DFT results

Ga1 Ni1 Zn2 (P4/mmm) by GGA-PBEsol (remark: doubtful) → average Fermi velocity 6.804 10⁵ m/s
Hf1 Mo1 N2 (P-6m2) by LDA (remark: doubtful) → average Fermi velocity 2.901 10⁵ m/s
C2 Mo1 Si1 (P3m1), under biaxial strain of +2% in the (10-10) plane by r2SCAN+SOC → average Fermi velocity 3.632 10⁵ m/s, ΔE vs. the undeformed cell 12.78 meV per atom, mean in-plane stress σ_∥ (positive = tensile) 8.640 GPa
NiAs-type TiTe (P63/mmc) by r²SCAN (remark: doubtful) → average Fermi velocity 2.104 10⁵ m/s
bcc Au by GGA-PBEsol → average Fermi velocity 14.06 10⁵ m/s
Au1 Pt3 (Pm-3m) by r²SCAN (remark: doubtful) → average Fermi velocity 3.822 10⁵ m/s
C1 Ge1 Sn2 (P-6m2) by LDA (remark: doubtful) → average Fermi velocity 4.950 10⁵ m/s
Pd1 Ti1 (R-3m) by SCAN → average Fermi velocity 3.067 10⁵ m/s
Br1 Sb1 Ta1 (P3m1) by PBE+D3(BJ) → average Fermi velocity 5.032 10⁵ m/s
L12 SiNi3, in the PtNi3 lattice by GGA-PBE → average Fermi velocity 1.549 10⁵ m/s, max. atomic spin moment m_s 0.000 μB
Heusler FeCo2In, P = 6 GPa by r²SCAN → average Fermi velocity 4.839 10⁵ m/s, max. atomic spin moment m_s 2.973 μB
Hg1 Se1 Sn1 Te1 (R3m) by LDA → average Fermi velocity 2.612 10⁵ m/s
hcp Ru by GGA-PBE (remark: doubtful) → average Fermi velocity 6.573 10⁵ m/s
Ag2 Cu1 Sn1 (P3m1) by vdW-DF-C09 (remark: doubtful) → average Fermi velocity 10.35 10⁵ m/s
AgAl (R-3m) by GGA-PBE (remark: doubtful) → average Fermi velocity 9.598 10⁵ m/s
hcp Cd (P63/mmc), under biaxial strain of +2% in the (0001) plane by AM05 (remark: doubtful) → average Fermi velocity 11.83 10⁵ m/s
rock-salt AgF (Fm-3m) by GGA-PBE → average Fermi velocity 2.178 10⁵ m/s
TiCo (Pm-3m), at 4 GPa by r²SCAN → average Fermi velocity 4.156 10⁵ m/s
Si2 Th1 (Fm-3m) by r2SCAN+SOC (remark: doubtful) → average Fermi velocity 7.073 10⁵ m/s
Sb (Pm-3m) by LDA → average Fermi velocity 15.84 10⁵ m/s
L10 AuCu by GGA-PBE (remark: doubtful) → average Fermi velocity 10.98 10⁵ m/s
Nb1 P2 Ta1 (R-3m) by optB86b-vdW (remark: doubtful) → average Fermi velocity 5.761 10⁵ m/s
Ge1 N2 Zn1 (P-6m2), in the ZnSiN2 lattice by PBE+D3(BJ) → average Fermi velocity 4.337 10⁵ m/s
Mn1 Te1 (P63/mmc), +2% (0001) biaxial strain, out-of-plane dimension fixed by AM05 → average Fermi velocity 3.135 10⁵ m/s, max. atomic spin moment m_s 3.828 μB, ΔE vs. the undeformed cell 4.441 meV per atom, mean in-plane stress σ_∥ (positive = tensile) 1.753 GPa; vs experiment: Mn1 Te1 (P63/mmc): ordered moment 4.62 μB (for Mn, at 2 K, by neutron diffraction, on a single crystal)
As1 In2 N1 (R3m), under biaxial strain of -3% in the (0001) plane by LDA (remark: doubtful) → average Fermi velocity 3.888 10⁵ m/s
N1 Ti1 (P63/mmc), in the ZrN lattice by GGA-PBE (remark: doubtful) → average Fermi velocity 2.760 10⁵ m/s
In1 Li1 (Pm-3m) by r²SCAN → average Fermi velocity 12.86 10⁵ m/s, relative energy vs. the Fd-3m polymorph 18.42 meV per atom
Cd1 Sb2 Ti1 (P3m1) by GGA-PBEsol → average Fermi velocity 2.060 10⁵ m/s
L12 PdAu3 (Pm-3m) by LDA (VWN) → average Fermi velocity 7.881 10⁵ m/s
Ni (I4/mmm), P = 8 GPa by LDA → average Fermi velocity 3.261 10⁵ m/s, max. atomic spin moment m_s 0.590 μB; vs experiment: Ni (Fm-3m) at ambient pressure: ordered moment 0.6 μB (for Ni, reduced to saturation at 0 K)
Se1 V1 (P63/mmc), in the VP lattice by r²SCAN (remark: doubtful) → average Fermi velocity 3.953 10⁵ m/s
B2 WMo by r²SCAN (remark: doubtful) → average Fermi velocity 5.879 10⁵ m/s